First-principles data

We ran SevenNet-0 (machine-learned potential) on HfGeO4 [Cmmm] and found that its cell volume per atom is 11 A^3/atom. In experiments on HfGeO4 (I41/a), the volume is 10.34 Å³/atom (diffraction).
We ran CHGNet 0.3.0+D3(BJ) (machine-learned potential) on Sb2Te3 [R-3m, rhombohedral] (remark: without LO-TO splitting) and found that its highest optical phonon frequency at Γ is 124 cm-1. Experiment gives it a highest zone-centre phonon of 165 cm⁻¹ (rhombohedral, Raman spectroscopy).
When IrPtAl2 [P4/mmm] (+3% biaxial strain in the (001) plane, other dimensions held) is calculated with DFT-PBE, the calculated band gap is 0.0 eV.
We ran DFT-r2SCAN on ordered Sn0.75Ge0.75Si1.5N4 [P1, triclinic] and found that its d_max from Ge to its first coordination shell is 1.938 Å.
We ran DFT-r2SCAN on CoNi3Pt2Si6 [P4mm, tetragonal] (biaxial ε_∥ = -0.5%, (001) plane) and found that its density of states within about 0.4 eV of the Fermi energy is 0.249 states/eV per atom.
We ran DFT (LDA) on C4CrTi2Zr [C2/m, monoclinic] (biaxial ε_∥ = +1%, (001) plane) and found that its net magnetization is 0.1 μB/atom.
We ran PET-OMAD-S (machine-learned potential) on BaSrHf2O6 [P4/mmm] (-1.5% biaxial strain in the (001) plane, other dimensions held) and found that its strain energy is 8.644 meV per atom and its average in-plane stress (σ_xx + σ_yy)/2 (tensile > 0) is -6.852 GPa.
We ran DFT-PBE on CdMnO2 [R-3m, rhombohedral] (biaxial ε_∥ = +2.4%, (0001) plane) and found that its net magnetization is 1.2 μB/atom.